Calculated properties

Nb-Pd compound NbPd in P4/mmm, no. 123 by PET-MAD-S 1.6 (machine-learned potential) → volume 16.1 Å³ per atom
lanthanum nickel silicide (La3Ni4Si2) in C2/m, no. 12 by GGA-PBEsol → volume 18.9 Å³ per atom
Pt4CuAg in I-4m2 by MACE-MPA-0 (machine-learned potential) → volume 16.9 Å³ per atom
Cu2CaSiTe4 in Fmm2, no. 42 by HSE → volume 29.8 Å³ per atom
Ca-Ir-Au-In compound Ca2IrAuIn4 in Pm, no. 6 by r²SCAN → volume 23.0 Å³ per atom
GaIn3N3As in Pm, no. 6 by rev-vdW-DF2 → volume 17.3 Å³ per atom
rubidium calcium chloride (RbCa2Cl5) in Immm, no. 71 by PET-OMAD-S+D3(BJ) (machine-learned potential) → volume 25.1 Å³ per atom
ordered WS1.5Se0.5 in P2/m, no. 10 by r2SCAN+D3(BJ) → volume 18.6 Å³ per atom
yttrium carbide (Y3C2) in P-3m1, no. 164 by PET-MAD-S 1.6 (machine-learned potential) → volume 21.0 Å³ per atom
Cd4SiGeSe8 in Amm2, no. 38 by MACE-MPA-0+D3(BJ) (machine-learned potential) → volume 27.7 Å³ per atom
francium potassium bromide (Fr3KBr4) in Cmmm, no. 65 by GGA-PBEsol → volume 45.9 Å³ per atom
Sc-Ru-Bi compound Sc2RuBi in P4/mmm, no. 123 by GGA-PBEsol → volume 20.5 Å³ per atom
In4Ta3NbO16 in C2 by GGA-PBEsol → volume 12.1 Å³ per atom
Hf-Co-Ag compound Hf4CoAg in P4/mmm, no. 123 by SevenNet-l3i5 (machine-learned potential) → volume 19.1 Å³ per atom
silver gold sulfide (Ag3AuS2) in Ibam, no. 72 by HSE → volume 20.3 Å³ per atom [experiment: Ag3AuS2 (P4132): volume = 19.13 Å³/atom (diffraction)]
platinum nickel silicide (PtNi3Si4) in P21/m, no. 11 by GGA-PBEsol → volume 12.6 Å³ per atom
Zn2PbSnTe4 in P2/m by GGA-PBEsol → volume 27.0 Å³ per atom
Te5S in P1, no. 1 by rVV10 → volume 33.5 Å³ per atom
Ge5Sb3 in Pm-3m, no. 221 by LDA → volume 22.1 Å³ per atom
CdHgSeTe in R3m, no. 160 by Stillinger-Weber (force field) → volume 30.9 Å³ per atom
Rb2Cs2Au8As3P in C222, no. 21 by PET-OMAD-S (machine-learned potential) (remark: doubtful: it relaxed to a cell whose proportions differ from the given one's by over 8%) → volume 31.7 Å³ per atom
SrAlInGe2O8 in P3 by GGA-PBEsol → volume 15.8 Å³ per atom
La3Si2CO9F3 in Amm2, no. 38 by r²SCAN → volume 13.2 Å³ per atom
lead strontium oxide (Pb3SrO4) in Cmmm, no. 65 by GGA-PBEsol → volume 17.2 Å³ per atom